First-principles data

crystal, space group, system, expt., functional, cell volume per atom [Å^3/atom]
rutile (titanium(IV) oxide), -, (001) in-plane biaxial strain of +0.75%, unstrained TiO2 (P42/mnm): volume = 10.41 Å³/atom (diffraction), GFN1-xTB (tight binding), 9.4
zinc-blende InP, F-43m, -3% biaxial strain in the (001) plane, unstrained InP (F-43m): volume = 25.41 Å³/atom (diffraction), CHGNet 0.3.0 (machine-learned potential), 26.0
GeSiC2, P-6m2, at 6 GPa, -, PBE+D2, 13.0
Rb₂PdTe₂, "Immm, orthorhombic", (001) in-plane biaxial strain of +1.5%, -, DFT-LDA, 33.0